cubic aluminum monoselenide (AlSe) (Fm3̄m) (with the lattice vectors of InSe) was studied in DFT-PBEsol, where its density of states within about 0.2 eV of the Fermi level equals 0.550 states/eV per atom and its mean Fermi velocity equals 7.389 10⁵ m/s.

In5SbAs4 (I4/mmm) (at 2 GPa) was studied in hybrid DFT (HSE06), where its density of states within about 0.2 eV of the Fermi level equals 0.431 states/eV per atom.

L10 AuCu (uniaxial strain ε = +0.8% along [110]) was studied in hybrid DFT (HSE06), where its density of states within about 0.2 eV of the Fermi level equals 0.244 states/eV per atom.

tetragonal PbHg₄S₃Se₂ (I4mm) was studied in DFT (r2SCAN), where its density of states within about 0.2 eV of the Fermi level equals 0.277 states/eV per atom.

tetragonal Nb₂CoCu (I4/mmm) was studied in DFT (r2SCAN), where its density of states within about 0.2 eV of the Fermi level equals 0.848 states/eV per atom, its shear modulus (Hill average) equals 47.25 GPa, its Young's modulus (Hill average) equals 130.8 GPa, its elastic constant C11 equals 220.3 GPa, its elastic constant C12 equals 207.6 GPa and its elastic constant C13 equals 146.1 GPa.

Within HISS, orthorhombic Ta₃SiC (Cmcm) is found to have a density of states within about 0.2 eV of the Fermi level of 0.301 states/eV per atom.

Within DFT-PBEsol, orthorhombic Co₄Hf₂Si₃Ge (Amm2) is found to have a density of states within about 0.2 eV of the Fermi level of 0.538 states/eV per atom.

Within LDA (VWN), Zr5Cu2In (I4/mmm) is found to have a density of states within about 0.2 eV of the Fermi level of 0.863 states/eV per atom.

Within DFT-PBEsol, AgCu8 (R-3) is found to have a density of states within about 0.2 eV of the Fermi level of 0.299 states/eV per atom and an energy relative to the I4/mmm structure of 8.59 meV/atom.

B2 TiPd (Pm3̄m) (at 5 gigapascals) was studied in DFT (LDA), where its density of states within about 0.2 eV of the Fermi level equals 1.472 states/eV per atom and its mean Fermi velocity equals 3.792 10⁵ m/s.

Within OFR2, rhombohedral KReBr₆ (R3̄) is found to have a density of states within about 0.2 eV of the Fermi level of 0.596 states/eV per atom, a spin polarisation near the Fermi level of 100 % and a largest spin moment on one atom of 1.652 μB.

rhombohedral Ti₂Te₃ (R3̄) was studied in v2-sregTM, where its density of states within about 0.2 eV of the Fermi level equals 0.735 states/eV per atom.

hcp nickel (+1.5% [0001]/[11̄00] shear strain) was studied in LAK, where its density of states within about 0.2 eV of the Fermi level equals 0.997 states/eV per atom, its mean Fermi velocity equals 3.783 10⁵ m/s, its spin polarisation near the Fermi level equals -74.82 % and its largest spin moment on one atom equals 0.778 μB. Experiment gives unstrained Ni (Fm-3m) an ordered moment of 0.62 μB (for Ni, neutron scattering).

trigonal PtTaS₂Te₂ (P3m1) was studied in HSE06+D3(BJ), where its density of states within about 0.2 eV of the Fermi level equals 0.380 states/eV per atom.

Within hybrid DFT (HSE06), tetragonal BaAuGe₃ (I4mm) is found to have a density of states within about 0.2 eV of the Fermi level of 0.192 states/eV per atom.

Within rev-vdW-DF2, tetragonal NbCrPt₆ (P4/mmm) is found to have a density of states within about 0.2 eV of the Fermi level of 0.793 states/eV per atom, a spin polarisation near the Fermi level of 62.30 % and a largest spin moment on one atom of 3.116 μB.